crystal, symmetry, case, theory, remark, calculated band-gap energy [eV], experiment
PbSi₅C₆, "Pmm2, no. 25", -, HISS, -, 1.93, -
Ca₂PtAu₃, "R3̄m, no. 166", same cell size and shape as Ca₂PtNi₃, DFT-LDA, -, 0.00, -
gamma-selenium dioxide, "Pmc2₁, no. 26", -, HSE06+D3(BJ), -, 5.26, -
Ge₅SiN₈, "F4̄3m, no. 216", under biaxial strain of +1.5% in the (111) plane, r2SCAN meta-GGA, -, 2.26, -
In3Al2P4Sb, R3m, on the lattice of In3Ga2P4Sb, HSE06 hybrid DFT, doubtful, 0.24, -
Ba₂CdTe₂F₂, "P4̄m2, no. 115", same cell size and shape as Ba₂ZnTe₂F₂, DFT (PBEsol), -, 1.83, -
NiSnSb, "F4̄3m, no. 216", -, BLYP, -, 0.00, -
Hf3TiSe5Te3, P3m1, -, rev-vdW-DF2, -, 0.00, -
LiCa₄P₃N₆, "Im3̄m, no. 229", -, HSE06 hybrid DFT, -, 0.00, -
cubic calcium metasilicate perovskite, -, under biaxial strain of +3% in the (110) plane, DFT (PBEsol), -, 3.11, -
BaIr₂BP, "I4mm, no. 107", -, vdW-DF, -, 0.00, -
lithium nitride, "Pm3̄m, no. 221", uniaxial [001] strain of +1%, HSE06 hybrid DFT, -, 1.65, "unstrained Li3N (hexagonal alpha-Li3N, P6/mmm): band gap 2.18 eV (single crystal, optical measurement)"
RbSr₂TaO₅, "Immm, no. 71", same cell size and shape as RbBa₂TaO₅, evGW0@r²SCAN, -, 4.88, -
SiBr₂Cl, "C2/m, no. 12", at p = 2 GPa, evGW@r²SCAN, -, 7.15, -
HgGa₂S₂Se₂, "C2, no. 5", at p = 3 GPa, PBEsol+D3, -, 1.46, -
AgLiMgO2, C2/m, -, HSE06 hybrid DFT, -, 1.86, -
ZrNb₂N, "P4/nmm, no. 129", -, HSE06 hybrid DFT, -, 0.00, -
Al₅N₃P₂, "R3m, no. 160", -, r2SCAN meta-GGA, -, 0.00, -
double perovskite Cs2NaScBr6, Fm-3m, -, HSE06 hybrid DFT, -, 4.59, -
CuZn2Ge, Pmm2, -, DFT-LDA, -, 0.00, -
VHfMoC₃, "P3̄m1, no. 164", -, HSE06 hybrid DFT, -, 0.00, -
LaMnSbO₆, "P312, no. 149", "-3% equibiaxial strain in (101̄0), other strain components zero", mBJ, -, 3.48, -
ZnGa₂SiAs₄, "I4̄2m, no. 121", -, r2SCAN meta-GGA, -, 1.28, -
BaCaIr₂Ge₆, "Amm2, no. 38", at p = 6 GPa, HSE06 hybrid DFT, -, 0.00, -
Hf₃TeSe₂H₃I₃, "Cm, no. 8", -, HSEsol, -, 2.27, -
half-Heusler ScPtSb, -, -, r²SCAN50, -, 2.68, -
Ga₄BAs₅, "I4̄m2, no. 119", uniaxial [100] strain of -2%, revPBE0, -, 1.77, -
SnSTe, "P2₁/c, no. 14", -, r²SCAN+rVV10, -, 1.22, -
CaCuGe, "P4/nmm, no. 129", -, DFT (PBEsol), -, 0.00, -
RhAg₂Zn₄, "I4/mmm, no. 139", -, HSE06 hybrid DFT, -, 0.00, -
Li₂CdSiSe₂STe, "Cm, no. 8", -, GLLB-SC, -, 2.90, -
TlInZnSiTe4, I222, -, r2SCAN meta-GGA, -, 0.44, -